calcite-type CrBO<sub>3</sub>, spins alternating (0001) planes by PW91 → maximum spin magnetic moment on a single atom 2.745 Bohr magnetons
CaNi<sub>2</sub>V<sub>2</sub>O<sub>8</sub> [R-3, rhombohedral] by r2SCAN → maximum spin magnetic moment on a single atom 1.640 Bohr magnetons
In<sub>3</sub>PAsSb [P3m1, trigonal] by PBEsol (remark: doubtful) → second-order elastic constant C<sub>44</sub> 21.68 GPa, Poisson's ratio (Hill) 0.322, empirical Vickers hardness estimate 3.218 GPa, longitudinal acoustic velocity (polycrystalline average) 3.872 km/s, speed of sound (shear waves, polycrystal) 1.986 km/s, θ<sub>D</sub> from the mean sound velocity 214.8 K
GaScO<sub>3</sub> [R3m, rhombohedral] by PBE → CBM effective mass 0.28 m0
SnCu3O4 [P2/m], at 1.5 GPa by SCAN → maximum spin magnetic moment on a single atom 0.657 Bohr magnetons
GdRu<sub>2</sub>Ge<sub>2</sub> [I4/mmm, tetragonal], -1% biaxial strain in the (001) plane by r2SCAN+rVV10 → DOS within ~0.2 eV of E<sub>F</sub> 0.547 states/eV per atom, spin polarization ratio near the Fermi energy -4.17 %, maximum spin magnetic moment on a single atom 6.833 Bohr magnetons
TaWMoAl [F-43m, cubic] by LDA → V/N 15 Å³/atom
ZnGeP2 [Pna21] by PBE → V/N 21 Å³/atom [measured: ZnGeP2 (I-42d): volume = 20.05 Å³/atom (diffraction)]
Cd<sub>4</sub>MnS<sub>5</sub> [R3m, rhombohedral], -2% biaxial strain in the (0001) plane by LDA → magnetization M 0.5 μB/atom
SrMgFeH<sub>6</sub> [F-43m, cubic], on the lattice of CaMgFeH6 by PBE → calculated E<sub>g</sub> (direct) 1.597 eV
B11 TiAg, -0.75% uniaxial strain along [100] by TPSS → DOS within ~0.2 eV of E<sub>F</sub> 0.480 states/eV per atom, mean Fermi speed 3.839 10⁵ m/s, energy relative to the unstrained structure 0.530 meV/atom, uniaxial stress (tension positive) -1.273 GPa
NbRu [Pm-3m, cubic], on the lattice of ZrRu by PBEsol → DOS within ~0.2 eV of E<sub>F</sub> 1.760 states/eV per atom, mean Fermi speed 3.030 10⁵ m/s, second-order elastic constant C<sub>11</sub> 76.21 GPa, second-order elastic constant C<sub>12</sub> 218.3 GPa, second-order elastic constant C<sub>44</sub> 48.87 GPa
MgSc<sub>4</sub>CdAl<sub>2</sub> [R-3m, rhombohedral], -2% biaxial strain in the (10-10) plane by LDA → strain along the (10-10) plane normal 1.293 %
RbPtNiF<sub>5</sub> [Imma, orthorhombic] by PBE+U → lattice parameter along the a axis 6.375 Å, b lattice parameter 7.508 Å, c lattice constant 10.71 Å
GeGa2Te4 [R3m] by r2SCAN (remark: doubtful) → DOS within ~0.2 eV of E<sub>F</sub> 0.229 states/eV per atom
Zn<sub>2</sub>LaSbO<sub>6</sub> [R-3, rhombohedral] by GW (G0W0 from PBEsol) → calculated E<sub>g</sub> (direct) 4.580 eV
Hf<sub>3</sub>ZrO<sub>8</sub> [Amm2, orthorhombic], +5.4% shear strain between [010] and [100] by PBE → energy relative to the unstrained structure 17.20 meV/atom, shear stress σ<sub>s</sub> 8.936 GPa
RbCaCo<sub>4</sub>P<sub>4</sub> [P4/mmm, tetragonal] by PBE → E<sub>f</sub> -0.7 eV/atom
LiLaZn4Ge4 [P4mm], +1.5% uniaxial strain along [110] by PBEsol → V/N 19 Å³/atom
Mn2PCl [R-3m], at 6 GPa by PET-OMat-S (machine-learned potential) → V/N 14 Å³/atom
SnSi<sub>6</sub>C<sub>7</sub> [R3m, rhombohedral], +3% uniaxial strain along [11-20] by PBE → V/N 12 Å³/atom
Nb<sub>2</sub>CrMnP<sub>2</sub> [Pmn2<sub>1</sub>, orthorhombic], +1.5% shear strain between [100] and [010] by PBEsol → DOS within ~0.4 eV of E<sub>F</sub> 0.743 states/eV per atom, spin polarization ratio near the Fermi energy -16.26 %, maximum spin magnetic moment on a single atom 1.552 Bohr magnetons, energy relative to the unstrained structure 1.471 meV/atom, shear stress σ<sub>s</sub> 2.397 GPa
Hf3NbS8 [I-42m] by PBEsol → density ρ 6.247 g/cm³, mean nearest-neighbor separation 2.454 Å, lattice parameter along the a axis 6.101 Å, c lattice constant 12.64 Å, mean bond length between the Nb site and its 4 nearest neighbours 2.362 Å
CSi<sub>3</sub> [P3m1, trigonal] by PBE → V/N 15 Å³/atom